Q: What does PBEsol give for Fe3CoMn3 [Cm] (-1% biaxial strain in the (100) plane) (remark: doubtful)?
A: The lattice parameter a is 7.726 Å, the cell length b is 3.401 Å, the c lattice constant is 5.340 Å, the ρ_calc is 9.341 g/cc, the mean distance to the closest neighbouring atom is 2.381 Å and the minimum first-shell distance around Mn is 2.372 Å.

Task: estimate the r2SCAN result for Ga4Al2P3As3 [P3m1] (-1% uniaxial strain along [11-20]).
Answer: lattice parameter a 3.922 Å, c lattice constant 19.42 Å, ρ_calc 4.203 g/cc, mean distance to the closest neighbouring atom 2.394 Å, minimum first-shell distance around As 2.414 Å and longest As–neighbour distance in the first coordination sphere 2.459 Å

Q: What does PBEsol give for Co5Pd2 [C2/m] (+3% biaxial strain in the (100) plane)?
A: The lattice parameter a is 8.241 Å, the cell length b is 2.657 Å, the c lattice constant is 7.798 Å, the ρ_calc is 9.905 g/cc, the mean distance to the closest neighbouring atom is 2.471 Å and the minimum first-shell distance around Co is 2.419 Å.

Q: What does PBEsol give for Ge3Si2 [R-3m] (+1.2% biaxial strain in the (0001) plane)?
A: The lattice parameter a is 3.984 Å, the c lattice constant is 47.98 Å, the ρ_calc is 4.140 g/cc, the mean distance to the closest neighbouring atom is 2.412 Å, the minimum first-shell distance around Si is 2.397 Å and the longest Si–neighbour distance in the first coordination sphere is 2.427 Å.

Q: What does PBE+D3(BJ) give for W3VS7Se [P3m1] (+2% biaxial strain in the (0001) plane)?
A: The lattice parameter a is 3.230 Å, the c lattice constant is 23.92 Å, the ρ_calc is 6.957 g/cc, the mean distance to the closest neighbouring atom is 2.416 Å, the minimum first-shell distance around Se is 2.536 Å and the longest Se–neighbour distance in the first coordination sphere is 2.536 Å.

Task: estimate the PBE+U result for CaMn2B2O7 [R32].
Answer: lattice parameter a 5.017 Å and c lattice constant 24.69 Å

Q: What does PBEsol give for Fe5B2P [I4/mcm] (+3% biaxial strain in the (001) plane)?
A: The lattice parameter a is 5.552 Å, the c lattice constant is 9.874 Å, the ρ_calc is 7.241 g/cc, the mean distance to the closest neighbouring atom is 2.102 Å, the minimum first-shell distance around Fe is 2.128 Å and the longest Fe–neighbour distance in the first coordination sphere is 2.651 Å.
Measurements on unstrained Fe5B2P (tetragonal, I4/mcm) find a = 5.488, c = 10.364 Å.

Q: What does PBE+D3(BJ) give for PbSnPSb [R3m]?
A: The lattice parameter a is 4.299 Å, the c lattice constant is 26.93 Å, the ρ_calc is 5.531 g/cc and the mean distance to the closest neighbouring atom is 2.648 Å.

Task: estimate the r2SCAN result for tetragonal copper cadmium germanium selenide (-2.4% biaxial strain in the (001) plane).
Answer: lattice parameter a 5.638 Å, c lattice constant 11.44 Å, ρ_calc 5.736 g/cc, mean distance to the closest neighbouring atom 2.427 Å, minimum first-shell distance around Ge 2.400 Å and longest Ge–neighbour distance in the first coordination sphere 2.400 Å
As measured, unstrained Cu2CdGeSe4 (α, stannite type, I-42m) has a = 5.748, c = 11.053 Å and a density of 5.45 g/cm³.

Task: estimate the PBEsol result for Ni5Ge3 [C2/c] (at 10 GPa).
Answer: lattice parameter a 10.52 Å, cell length b 6.556 Å, c lattice constant 6.171 Å, ρ_calc 9.291 g/cc, mean distance to the closest neighbouring atom 2.330 Å and minimum first-shell distance around Ge 2.303 Å

Q: What does r2SCAN give for NbTa3Si4 [Pmmm]?
A: The lattice parameter a is 3.556 Å, the cell length b is 3.724 Å, the c lattice constant is 9.479 Å, the ρ_calc is 9.898 g/cc, the mean distance to the closest neighbouring atom is 2.586 Å and the minimum first-shell distance around Ta is 2.574 Å.

Task: estimate the PBEsol result for Mn4N (tetramanganese nitride) [Pm-3m] (+2.4% biaxial strain in the (111) plane) (remark: doubtful).
Answer: lattice parameter a 3.724 Å, ρ_calc 7.522 g/cc, mean distance to the closest neighbouring atom 2.009 Å, minimum first-shell distance around Mn 1.862 Å, longest Mn–neighbour distance in the first coordination sphere 2.668 Å and strain perpendicular to the (111) plane -1.667 %
As measured, unstrained Mn4N (Pm-3m) has a density of 6.76 g/cm³ (X-ray). As measured, unstrained Mn4N (ε, cubic perovskite type, Pm-3m) has a = 3.872 Å (293 K, X-ray diffraction).

Task: estimate the PBE result for Sc8P3I3 [C2/m] (-0.5% uniaxial strain along [001]).
Answer: lattice parameter a 25.68 Å, cell length b 3.751 Å, c lattice constant 7.037 Å, ρ_calc 4.164 g/cc, mean distance to the closest neighbouring atom 2.696 Å and minimum first-shell distance around Sc 2.583 Å

Q: What does PBEsol give for B2 MnPd (remark: not the ground state)?
A: The lattice parameter a is 3.073 Å, the ρ_calc is 9.233 g/cc, the mean distance to the closest neighbouring atom is 2.661 Å and the shortest distance between palladium and a neighbouring atom is 2.661 Å.
When MnPd (Pm-3m) is measured, a = 3.15 Å (diffraction).

Q: What does PBEsol give for ZrNb2N3 [P-3m1]?
A: The lattice parameter a is 3.137 Å, the c lattice constant is 7.661 Å, the ρ_calc is 8.113 g/cc, the mean distance to the closest neighbouring atom is 2.208 Å, the minimum first-shell distance around Nb is 2.199 Å and the longest Nb–neighbour distance in the first coordination sphere is 2.200 Å.

Q: What does PBE+D3(BJ) give for TaNbW2S4Se4 [P-6m2] (+1.6% biaxial strain in the (0001) plane)?
A: The lattice parameter a is 3.343 Å, the c lattice constant is 24.55 Å, the ρ_calc is 7.586 g/cc, the mean distance to the closest neighbouring atom is 2.511 Å, the minimum first-shell distance around Se is 2.546 Å and the longest Se–neighbour distance in the first coordination sphere is 2.547 Å.

Task: estimate the PBE result for CuGaSSe [Pmm2] (-1% biaxial strain in the (001) plane).
Answer: lattice parameter a 3.819 Å, cell length b 3.874 Å, c lattice constant 5.643 Å, ρ_calc 4.859 g/cc, mean distance to the closest neighbouring atom 2.347 Å and minimum first-shell distance around S 2.290 Å

Q: What does PBEsol give for Hf2ZrNbO8 [Pmm2]?
A: The lattice parameter a is 3.556 Å, the cell length b is 3.556 Å, the c lattice constant is 10.19 Å, the ρ_calc is 8.622 g/cc, the mean distance to the closest neighbouring atom is 2.057 Å and the minimum first-shell distance around O is 2.038 Å.

Task: estimate the PBE result for SiGe3O8 [C2] (-2.4% biaxial strain in the (010) plane).
Answer: lattice parameter a 7.012 Å, cell length b 7.256 Å, c lattice constant 7.017 Å, ρ_calc 3.478 g/cc, mean distance to the closest neighbouring atom 1.708 Å and minimum first-shell distance around Si 1.633 Å

Task: estimate the PBEsol result for Ge4SiC3 [P3m1].
Answer: lattice parameter a 3.448 Å, c lattice constant 11.72 Å, ρ_calc 4.880 g/cc, mean distance to the closest neighbouring atom 1.994 Å, minimum first-shell distance around Si 2.290 Å and longest Si–neighbour distance in the first coordination sphere 2.346 Å

Q: What does r2SCAN+rVV10 give for SnGeSb2Te5 [R3m] (-2.4% biaxial strain in the (0001) plane)?
A: The lattice parameter a is 4.172 Å, the c lattice constant is 55.59 Å, the ρ_calc is 6.379 g/cc, the mean distance to the closest neighbouring atom is 2.947 Å, the minimum first-shell distance around Sn is 2.924 Å and the longest Sn–neighbour distance in the first coordination sphere is 2.924 Å.
In the lab, unstrained SnGeSb2Te5 (trigonal, P-3m1) shows a density of 6.46 g/cm³ (X-ray density).

Task: estimate the PBE result for V4Au2Sn2Si5 [C2/m].
Answer: lattice parameter a 13.60 Å, cell length b 3.540 Å, c lattice constant 10.61 Å and lattice angle β of the conventional cell 119.9 degrees

Q: What does PBEsol give for shandite-type Rh3Pb2Se2 (at 8 GPa)?
A: The lattice parameter a is 5.601 Å, the c lattice constant is 14.04 Å, the ρ_calc is 11.50 g/cc, the mean distance to the closest neighbouring atom is 2.518 Å, the minimum first-shell distance around Rh is 2.396 Å and the longest Rh–neighbour distance in the first coordination sphere is 2.396 Å.
Experiment gives Rh3Pb2Se2 (R-3m) at ambient pressure a = 5.724 Å (X-ray diffraction) and a density of 10.76 g/cm³ (X-ray density).

Task: estimate the PBE result for α-quartz SiO2 [P3221] (+2% biaxial strain in the (0001) plane).
Answer: lattice parameter a 5.130 Å, c lattice constant 5.493 Å, ρ_calc 2.391 g/cc, mean distance to the closest neighbouring atom 1.627 Å, minimum first-shell distance around O 1.627 Å and longest O–neighbour distance in the first coordination sphere 1.628 Å
In experiments on unstrained SiO2 (P3221), a = 4.913, c = 5.405 Å (diffraction). In experiments on unstrained SiO2 (β-quartz (low-temperature, trigonal), P3121), the density is 2.65 g/cm³ (298 K).

Task: estimate the rev-vdW-DF2 result for Ge4SSe3 [Pmm2] (at 3 GPa).
Answer: lattice parameter a 3.922 Å, cell length b 3.943 Å, c lattice constant 10.81 Å, ρ_calc 5.555 g/cc, mean distance to the closest neighbouring atom 2.489 Å and minimum first-shell distance around Ge 2.375 Å

Task: estimate the PBEsol result for Mg2ZnCdO4 [P-4m2] (+1% uniaxial strain along [110]).
Answer: lattice parameter a 3.331 Å, c lattice constant 9.279 Å, ρ_calc 4.685 g/cc, mean distance to the closest neighbouring atom 2.005 Å, minimum first-shell distance around O 1.978 Å and longest O–neighbour distance in the first coordination sphere 2.189 Å

Task: estimate the PBEsol result for La2ScAlO6 [I4/m].
Answer: lattice parameter a 5.494 Å, c lattice constant 7.852 Å, ρ_calc 6.246 g/cc, mean distance to the closest neighbouring atom 2.030 Å, minimum first-shell distance around Al 1.884 Å and longest Al–neighbour distance in the first coordination sphere 1.916 Å

Q: What does r2SCAN give for Nb2CN [P4/mmm] (+0.5% biaxial strain in the (001) plane)?
A: The lattice parameter a is 3.160 Å, the c lattice constant is 4.433 Å, the ρ_calc is 7.945 g/cc, the mean distance to the closest neighbouring atom is 2.216 Å, the minimum first-shell distance around C is 2.216 Å and the longest C–neighbour distance in the first coordination sphere is 2.235 Å.

Q: What does PBE+D3(BJ) give for AsTaF8 [Cmmm]?
A: The lattice parameter a is 6.009 Å, the cell length b is 7.489 Å, the c lattice constant is 6.815 Å, the ρ_calc is 4.417 g/cc, the mean distance to the closest neighbouring atom is 1.905 Å and the minimum first-shell distance around Ta is 1.891 Å.

Q: What does PBE+D3(BJ) give for MgAl2S2Se2 [R-3m] (-1.6% biaxial strain in the (0001) plane)?
A: The lattice parameter a is 3.725 Å, the c lattice constant is 37.66 Å, the ρ_calc is 3.307 g/cc, the mean distance to the closest neighbouring atom is 2.292 Å, the minimum first-shell distance around Mg is 2.538 Å and the longest Mg–neighbour distance in the first coordination sphere is 2.538 Å.

Task: estimate the PBE result for MnP-type VAs [Pnma] (+1% biaxial strain in the (010) plane).
Answer: lattice parameter a 5.925 Å, cell length b 3.309 Å, c lattice constant 6.335 Å, ρ_calc 6.730 g/cc, mean distance to the closest neighbouring atom 2.446 Å and minimum first-shell distance around V 2.446 Å
Experiment gives VAs (Pnma) a = 5.85, b = 3.366, c = 6.289 Å (powder X-ray diffraction, on the paper's own axes). Experiment gives unstrained VAs (Pnma) a density of 6.28 g/cm³.

Q: What does r2SCAN give for Ta2VNb3C6 [C2/m] (+2.25% biaxial strain in the (100) plane)?
A: The lattice parameter a is 13.58 Å, the cell length b is 3.206 Å, the c lattice constant is 6.404 Å, the ρ_calc is 9.354 g/cc, the mean distance to the closest neighbouring atom is 2.174 Å and the minimum first-shell distance around V is 2.172 Å.